Computed values

* Sr3Ga3TaSi2O14 (space group P321), on the r2SCAN+rVV10 structure: r2SCAN meta-GGA electronic contribution to the dielectric constant 3.24
* θ-Fe4Al13 (space group C2/m): vdW-DF2 longitudinal wave velocity v_l 7.20 km/s, transverse sound velocity v_t 4.22 km/s, Θ_D 565 K
* Rb2CuVS4 (space group Fddd), at the r2SCAN+rVV10 geometry: CAM-B3LYP calculated band gap 5.14 eV
* corundum-type Ti2O3 (space group R-3c): r2SCANh spin moment of titanium 0.48 μ_B
* LiGdF4 (space group I41/a): rev-vdW-DF2 E_f -3.84 eV/atom
* spinel CdFe2O4 (space group Fd-3m), on the r2SCAN+U structure: GLLB-SC calculated band gap 4.54 eV [experiment: band gap = 2.3 eV (n-type)]
* BaSrTi2O6 (space group Fm-3m), at the r2SCAN geometry: r2SCAN0 calculated min. direct gap 4.32 eV [experiment: BaSrTi2O6 (alloy, Pm-3m): smallest direct gap = 3.96 eV (film, optical transmittance)]
* ZnAs2 (space group P21/c): vdW-DF3-opt2 mean atomic volume 23.5 A^3/atom [experiment: volume = 23.29 Å³/atom (diffraction)]
* Bi3O4Cl (space group C2/c): HSE06+D3 mean atomic volume 18.1 A^3/atom [experiment: volume = 18.66 Å³/atom (293 K, diffraction)]
* Mn5Si3O12 (space group Ia-3d): rVV10 magnetization M 0.15 μ_B/atom
* PbCu2O2 (space group C2/c): revPBE+D3 E_f -0.53 eV/atom
* Li2WO3(TeO3) (space group P21/c), at the r2SCAN geometry: DD-r2SCANH with spin-orbit coupling calculated band gap 5.89 eV